InAsNi2O6 (R3) by HSEsol -> net magnetization 0.00 μ_B/atom
VFeN2 (P-4m2), -3% uniaxial strain along [100], other dimensions held by DFT-PBEsol -> net magnetization 0.11 μ_B/atom
RbMnBr₃ (rubidium manganese bromide) (P6₃/mmc), ferromagnetic by DFT-PBE -> net magnetization 1.00 μ_B/atom
Zr₂VPd₃Si₃ (zirconium vanadium palladium silicide) (Amm2) by revTPSS -> net magnetization 0.11 μ_B/atom
Mn₃Sn intermetallic (P6₃/mmc), antiferromagnetic order between adjacent (0001) planes by revTPSS -> net magnetization 0.00 μ_B/atom
MgCoF₄ (magnesium cobalt fluoride) (Cmmm) by DFT-PBEsol -> net magnetization 0.50 μ_B/atom
BiFeO₃ (bismuth ferrite) (R3c), biaxially strained by +2% in the (101̄0) plane, cell otherwise fixed by DFT (LDA) -> net magnetization 0.56 μ_B/atom; vs experiment: BiFeO3 (perovskite): saturation moment per atom = 0.01 μB (in a saturating field, 5 K, weak ferromagnetism of canted antiferromagnet, epitaxial film, SQUID magnetometry)
FeGaO₃ (gallium ferrite) (R32) by DFT-HSE06 (remark: not the ground state) -> net magnetization 1.00 μ_B/atom; vs experiment: FeGaO3 (orthorhombic Pc2_1n, Pna21): saturation moment per atom = 0.09 μB (ceramic, 5 K, vibrating sample magnetometry)